Computed values

revPBE predicts that BaPbTiSnO₆ (Aem2, orthorhombic) (remark: doubtful: it includes the strain energy of another functional's geometry) has a formation enthalpy of -2.05 eV per atom.

Stillinger-Weber (force field) predicts that Cd₄ZnSe₄Te (R3m, rhombohedral) has a polycrystalline shear modulus in the Voigt-Reuss-Hill approximation of 26.44 GPa, a modulus of elasticity (Hill average) of 67.95 GPa, a VRH Poisson's ratio of 0.285, an isotropic aggregate V_P of 3.911 km s⁻¹, a polycrystalline transverse sound velocity of 2.144 km s⁻¹ and a Debye temperature from elastic constants of 235.3 K.

AM05 predicts that a 2D form of MoSe₂ has an electron affinity (EA) of 3.71 eV.

PBE predicts that 4H-Cu has a density of states within about 0.2 eV of the Fermi energy of 0.313 states/eV per atom and a mean magnitude of the group velocity on the Fermi surface of 10.21 10⁵ m/s.

optB88-vdW predicts that InNbP₂I₂ (P2/m, monoclinic) (4.5 GPa) has a calculated E_gap of 0.00 eV.

optB86b-vdW gives GeCSe₄ (Cc, monoclinic) a calculated minimum direct band gap of 1.185 eV.

LAK gives MoZrN₂ (P6̄m2, hexagonal) (constrained to the HfZrN₂ lattice) a density of states within about 0.2 eV of the Fermi energy of 0.704 states/eV per atom and a mean magnitude of the group velocity on the Fermi surface of 2.921 10⁵ m/s.

PBE gives cubic perovskite PbSnO₃ (constrained to the CaSnO₃ lattice) (remark: without LO-TO splitting) a top zone-centre optical mode of 670 cm⁻¹.

HSE06@PBE predicts that rutile GeO2 (P42/mnm) (-3% biaxial strain in the (001) plane, other dimensions held) has a calculated E_gap of 3.69 eV. In experiments on unstrained GeO2 (rutile, P42/mnm), the band gap is 4.68 eV.

GW (G₀W₀@PBE) gives rock salt NaCl (Fm3̄m, cubic) a calculated minimum direct band gap of 8.184 eV. When it is measured, the band gap is 9.0 eV.

PBE predicts that BaSrTiSnO₆ (P4/nmm, tetragonal) (remark: doubtful: the cells may differ in a second way, such as a distortion that only some of them made, so their differences needn't come from the stated change) has a D_calc of 6.010 g/cm3, an average nearest-neighbor distance ⟨d_NN⟩ of 2.160 Å, a unit cell dimension a of 5.754 Å and a c of 8.138 Å.

PBEsol predicts that Mg₂CdZnO₄ (Pm, monoclinic) (-2% (001) biaxial strain) has a calculated E_gap of 1.17 eV.

PBE predicts that Co₄GeSi₃ (Pmc2₁, orthorhombic) (remark: doubtful: it includes the strain energy of another functional's geometry) has a formation enthalpy of -0.38 eV per atom.

PBE predicts that Ca₂LaFeO₆ (R3̄, rhombohedral) (-2.4% (0001) biaxial strain) has a largest on-site spin moment of 2.317 μ_B, an E_strain of 13.79 meV atom⁻¹ and a mean in-plane stress σ_∥ (positive = tensile) of -6.958 GPa.

PBE predicts that CaMg₂As₂ (P3̄m1, trigonal) has a calculated E_gap of 1.27 eV.

SCAN predicts that WS₃ (P4/nmm, tetragonal) (4 GPa) (remark: doubtful: it includes the strain energy of another functional's geometry) has an enthalpy with the P6/mmm phase taken as zero of -8.80 meV atom⁻¹.

AM05 predicts that L10 MnGa (P4/mmm, tetragonal) (6 GPa) has a density of states within about 0.2 eV of the Fermi energy of 0.482 states/eV per atom, a mean magnitude of the group velocity on the Fermi surface of 5.068 10⁵ m/s, a spin polarization around the Fermi energy of -28.08 % and a largest on-site spin moment of 2.444 μ_B.

SevenNet-0 (machine-learned potential) gives NaLa₂FeO₆ (R3̄, rhombohedral) an elastic stiffness constant C11 of 113.8 GPa, an elastic stiffness constant C12 of 52.76 GPa, an elastic stiffness constant C13 of 32.63 GPa, an elastic stiffness constant C33 of 113.5 GPa and an elastic stiffness constant C44 of 6.12 GPa.

GFN1-xTB (tight binding) gives AlB5N6 (Amm2) (at 2 GPa) a calculated E_gap of 0.77 eV.

CHGNet 0.3.0 (machine-learned potential) predicts that cubic PbTiO3 (Pm-3m) (at 7.5 GPa) (remark: without LO-TO splitting) has a top zone-centre optical mode of 479 cm⁻¹. Measurements on PbTiO3 (tetragonal, P4mm) at ambient pressure find a highest zone-centre phonon of 794 cm⁻¹ (single crystal, A1(LO3) mode, Raman).

PET-OMat-S (machine-learned potential) predicts that Ni₂CuSn (Fm3̄m, cubic) has an average volume per atom of 13.3 Å³/atom. Measurements on Ni2CuSn (Fm-3m) find a volume of 13.05 Å³/atom (diffraction).

PBEsol gives Au2In3Sb (R3m) (-0.75% biaxial strain in the (0001) plane) (remark: doubtful) an E_strain of 0.628 meV atom⁻¹.

PET-MAD-S 1.6 (machine-learned potential) predicts that Mg₂Zn₂SSe₃ (P3m1, trigonal) has an average volume per atom of 23.7 Å³/atom.

r2SCAN+D3(BJ)-ATM predicts that quartz (SiO₂) (P3₂21, trigonal) has a lowest ω_opt(Γ) (< 0 if imaginary) of 133.7 cm⁻¹, an orientationally averaged electronic relative permittivity ε_r,∞ of 2.406, a long-wavelength index of refraction (isotropic average) of 1.551 and a refractive index difference n_e − n_o of 0.009. Measurements on it find an electronic permittivity of 2.4 (α-quartz), a refractive index of 1.54 (quartz, rounded) and a size of the birefringence of 0.0091 (quartz, single crystal, at 589 nm, positive uniaxial).

SevenNet-l3i5 (machine-learned potential) gives TaNiGa2 (I4/mmm) a formation enthalpy of -0.07 eV per atom.

SCAN predicts that Ga2Al3P5 (I-4m2) (at 3 GPa) has a calculated E_gap of 1.79 eV.

PBEsol gives YSc₇N₈ (P2/m, monoclinic) (-4.5% biaxial strain in (001), no Poisson relaxation) an E_strain of 84.93 meV atom⁻¹ and a mean in-plane stress σ_∥ (positive = tensile) of -28.32 GPa.

PBEsol predicts that GeSiO₄ (I4̄, tetragonal) has an average volume per atom of 15.5 Å³/atom.

PBE gives Ta₃S₄ (C2/m, monoclinic) (uniaxial [100] strain of +2%, laterally clamped) an average nearest-neighbor distance ⟨d_NN⟩ of 2.492 Å, a shortest Ta nearest-neighbour distance of 2.464 Å and a largest Ta–ligand distance in the first coordination shell of 2.844 Å.

WC predicts that Ga3Al2As3Bi2 (R3m) (remark: doubtful: it includes the strain energy of another functional's geometry) has a formation enthalpy of -0.11 eV per atom.

SevenNet-0 (machine-learned potential) predicts that CoRh₂ (Fm3̄m, cubic) has a bulk modulus K of 151 GPa.

PBEsol predicts that ScMn₅Sn₂C₂ (I4/mmm, tetragonal) has a calculated E_gap of 0.00 eV.